When ZnWO4 (P2/c) is measured, the formation enthalpy is -293 kcal/mol, or -2.12 eV/atom (298 K).
Task: estimate the HSE06 result for ZnWO4 (I4_1/a, No. 88).
Answer: enthalpy of formation -1.83 eV/atom

Q: What does r2SCAN-L give for Cr3MnSe8 (R-3m, No. 166) (biaxial ε_∥ = -4.5%, (0001) plane)?
A: The net spin moment is 0.80 Bohr magnetons per atom.

Task: estimate the PBEsol result for Pb2ZrTiO6 (Pmm2) (-0.75% biaxial strain in the (001) plane) (remark: doubtful).
Answer: electron effective mass m* 1.04 m₀

Task: estimate the r2SCAN-L result for face-centered cubic Li.
Answer: electronic density of states near the Fermi level (within about 0.2 eV) 0.482 states/eV per atom, ⟨v_F⟩ 8.054 10⁵ m/s and ΔE vs. BCC -12.43 meV atom⁻¹

Measurements on ZrSi2 (Cmcm) find a volume of 16.71 Å³/atom (diffraction).
Q: What does r2SCAN give for ZrSi2 (P6_422, No. 181)?
A: The volume per atom is 16.6 Å3/atom.

Task: estimate the optB86b-vdW result for HfMnCoPt (Pmmm, No. 47) (biaxial ε_∥ = -1%, (001) plane).
Answer: electronic density of states near the Fermi level (within about 0.2 eV) 0.630 states/eV per atom, ⟨v_F⟩ 3.693 10⁵ m/s, spin polarisation in the vicinity of the Fermi level -65.32 % and max. atomic spin moment m_s 3.031 Bohr magnetons

Q: What does GFN1-xTB (tight binding) give for NbWMoSe6 (Cm, No. 8) (at a pressure of 1 GPa)?
A: The electronic density of states near the Fermi level (within about 0.2 eV) is 0.679 states/eV per atom.

Task: estimate the GAM result for In4GaSb2As3 (Cm) (+0.5% biaxial strain in the (100) plane).
Answer: calculated bandgap 0.00 eV

Q: What does PBEsol give for SrZrTeO6 (P312, No. 149)?
A: The enthalpy of formation is -2.44 eV/atom.

Task: estimate the RS-DDH result for RbBrCl2 (R-3m, No. 166) (biaxial ε_∥ = +2%, (0001) plane).
Answer: calculated bandgap 5.08 eV

Q: What does CAM-B3LYP give for C5H3ClN2O2 (P1, No. 1) (at a pressure of 4 GPa)?
A: The calculated bandgap is 6.29 eV.

Q: What does PET-OMAD-S (machine-learned potential) give for BeZnSeTe (I-4m2, No. 119)?
A: The bulk modulus B is 60 GPa.